DFT results

trigonal Co1 In1 Ni1 (space group P3m1) by SevenNet-0 (machine-learned potential) → lowest optical phonon at the zone centre (negative if imaginary) 68.55 cm⁻¹
orthorhombic Nb1 O5 Ta1 (space group Pmn2₁), +2% uniaxial deformation along [001] by HSE06@PBE → calculated smallest direct gap 4.704 eV
CdZn4Se5 (space group I-4m2), +1.2% biaxial strain in the (001) plane by DFT (LDA) → calculated band gap 0.95 eV; vs expt.: Cd0.2Zn0.8Se (alloy, zincblende, F-43m): band gap 2.37 eV (film, 300 K, spectroscopic ellipsometry)
WMoS2Se2 (space group Cm), -1.5% biaxial strain in the (100) plane by r2SCAN+D3(BJ) → calculated band gap 1.10 eV; vs expt.: WMoS2Se2 (alloy, P63/mmc): optical gap 1.74 eV (nanostructure, UV-Vis absorbance)
ScAlO3 (space group R32), R3 order with 43% unlike pairs by DFT-PBEsol → calculated band gap 4.41 eV
hexagonal Nb1 Se8 W3 (space group P-6m2) by rev-vdW-DF2 → energy of formation -0.62 eV/atom
trigonal Li2 Mg1 O4 Si1 (space group P-3m1) by SevenNet-0 (machine-learned potential) → lowest optical phonon at the zone centre (negative if imaginary) -210.7 cm⁻¹
Sc2InAl2N5 (space group R3m) by MACE-MPA-0+D3(BJ) (machine-learned potential) → bulk modulus 221 GPa
tetragonal Ba1 Mn1 Sb2 (space group I4/mmm), -1.5% uniaxial deformation along [001] by DFT-PBEsol → volume 28.6 Å³/atom; vs expt.: unstrained Ba1 Mn1 Sb2 (I4/mmm): volume 31.22 Å³/atom (diffraction)
chalcopyrite magnesium germanium diarsenide by PBE+D3(BJ) → calculated band gap 0.63 eV
Mg2Pb2Se3Te (space group P3m1) by DFT-PBE → density 4.905 g/cm³, mean distance to the nearest neighbour 2.763 Å, lattice constant a 4.508 Å, lattice constant c 15.91 Å, mean distance from the Pb site to its 4 nearest neighbours 2.998 Å
cuprite (dicopper oxide) by GW (G0W0 from PBE) → calculated smallest direct gap 1.092 eV; vs expt.: band gap 2.17 eV (cubic, 298 K)